DFT results

* cubic LaAlO3, under uniaxial strain of +2% in the [001] direction: HSE06@PBE theoretical E_gap 4.8 eV [measured: unstrained LaAlO3 (perovskite): band gap = 5.6 eV (d-state bandgap)]
* tetragonal Y3Sn6N11 (space group P4bm, #100), keeping the Y3Ge6N11 lattice: HSE06@PBE theoretical E_gap 1.9 eV
* spinel CdGa2O4: GGA-PBE theoretical E_gap 1.6 eV [measured: band gap = 3.5 eV (powder, diffuse reflectance)]
* rhombohedral CaAl2HfO6 (space group R32, #155), at 2.5 gigapascals: HSE06@PBE theoretical E_gap 5.9 eV